{"formula": "ZrPtSi", "sg": "Pnma", "xc": "DFT (PBE)", "volume [Å³/atom]": 17, "expt.": "volume 16.17 Å³/atom (295 K, diffraction)"}
{"formula": "Zn₄Se₃S", "sg": "Pm3̄m", "xc": "DFT (PBE)", "remark": "doubtful", "density of states within about 0.2 eV of the Fermi level [states/eV per atom]": 0.256}
{"formula": "SnMgO₂", "sg": "Imma", "case": "biaxial ε∥ = +2%, (001) plane", "xc": "vdW-DF-C09", "calculated band gap [eV]": 1.5}
{"formula": "SnSiO4", "sg": "P2", "case": "+1.2% biaxial strain in the (100) plane", "xc": "rigid-ion Morse (force field)", "volume [Å³/atom]": 15}
{"formula": "ScLuAl₂O₆", "sg": "P2₁/c", "case": "pressure: 6 GPa", "xc": "HSE06 hybrid DFT", "calculated smallest direct gap [eV]": 4.979}
{"formula": "Ta3VO10", "sg": "Pm", "xc": "revPBE", "volume [Å³/atom]": 14}
{"formula": "NbTi3O8", "sg": "Immm", "xc": "PET-OMat-S (machine-learned potential)", "volume [Å³/atom]": 11}
{"formula": "PtNi₂", "sg": "Immm", "xc": "DFT (PBEsol)", "net magnetic moment [μB/atom]": 0.6}
{"formula": "La₂FeAlO₆", "sg": "P4/mmm", "xc": "CHGNet 0.3.0 (machine-learned potential)", "elastic constant C44 [GPa]": 81.06, "Poisson's ratio (Hill average)": 0.299, "longitudinal speed of sound in a polycrystal [km/s]": 6.556, "transverse speed of sound in a polycrystal [km/s]": 3.510, "elastic Debye temperature [K]": 514.5}
{"formula": "GdPt2AgZn2", "sg": "Imm2", "case": "+2.4% biaxial strain in the (001) plane", "xc": "DFT (PBE)", "longest distance from Zn to its first shell of neighbours [Å]": 3.320, "strain normal to the (001) plane [%]": -2.289}
{"formula": "Hf₅AlSiC₃", "sg": "R3m", "xc": "SevenNet-l3i5 (machine-learned potential)", "formation energy [eV/atom]": -0.8}
{"formula": "HfZrNi₂Si₄", "sg": "Pm", "case": "biaxial ε∥ = +1.5%, (001) plane", "xc": "DFT-LDA", "longest distance from Ni to its first shell of neighbours [Å]": 2.713, "strain normal to the (001) plane [%]": -1.683}
{"formula": "SbTiNbO₆", "sg": "P1̄", "case": "(001) plane strained biaxially by +1%, remaining dimensions unchanged", "xc": "DFT (PBEsol)", "remark": "doubtful: the result may have an error that comes from the set-up or the analysis", "mean electron effective mass [m_e]": 1.34}
{"formula": "Pb2TiSnO6", "sg": "Amm2", "xc": "DFT (PBEsol)", "lowest optical phonon at the zone centre (negative if imaginary) [cm⁻¹]": -52.63, "mean electronic relative permittivity": 6.573, "long-wavelength refractive index (mean over directions)": 2.564}
{"formula": "Zr2TaCo2Si3", "sg": "Cmc21", "case": "+0.8% biaxial strain in the (001) plane", "xc": "r2SCAN meta-GGA", "density of states within about 0.4 eV of the Fermi level [states/eV per atom]": 0.598}
{"formula": "ScTaInC", "sg": "P6₃mc", "case": "biaxial ε∥ = +1.6%, (0001) plane", "xc": "DFT (PBEsol)", "volume [Å³/atom]": 17}
{"formula": "InGaAsBi", "sg": "Pmm2", "xc": "DFT (PBEsol)", "remark": "without LO-TO splitting", "highest zone-center phonon frequency [cm-1]": 209}
{"formula": "hexagonal close-packed iridium", "xc": "MEAM (force field)", "bulk modulus [GPa]": 371, "expt.": "Ir (Fm-3m): bulk modulus 370 GPa (polycrystal, 298 K)"}
{"formula": "WS2", "case": "sheet, +2% biaxial strain in its plane", "xc": "GFN1-xTB (tight binding)", "remark": "without LO-TO splitting", "highest zone-center phonon frequency [cm-1]": 436}
{"formula": "CaAgCoAs₂", "sg": "I4̄m2", "case": "biaxial ε∥ = -0.75%, (110) plane", "xc": "PET-OMat-S (machine-learned potential)", "remark": "not the ground state", "energy relative to the unstrained cell [meV/atom]": 0.564, "mean in-plane stress, positive in tension [GPa]": -0.620}
{"formula": "Bi2MoO6", "sg": "Cmce", "case": "at 12 GPa", "xc": "DFT (PBEsol)", "volume [Å³/atom]": 12, "expt.": "Bi2MoO6 (Pca21) at ambient pressure: volume 13.62 Å³/atom (diffraction)"}
{"formula": "CaH2O2", "sg": "P-3m1", "case": "+4.5% biaxial strain in the (0001) plane, other dimensions held", "xc": "PBE+D3(BJ)", "calculated band gap [eV]": 3.9}
{"formula": "Sc₃GaAs₄", "sg": "P3m1", "xc": "PBE+rVV10L", "remark": "doubtful: it includes the strain energy of another functional's geometry", "formation energy [eV/atom]": -0.8}
{"formula": "HfNi₂Si₂", "sg": "I4/mmm", "case": "biaxial ε∥ = +2%, (100) plane", "xc": "DFT (PBEsol)", "density of states within about 0.2 eV of the Fermi level [states/eV per atom]": 0.549, "energy relative to the unstrained cell [meV/atom]": 8.856, "mean in-plane stress, positive in tension [GPa]": 5.243}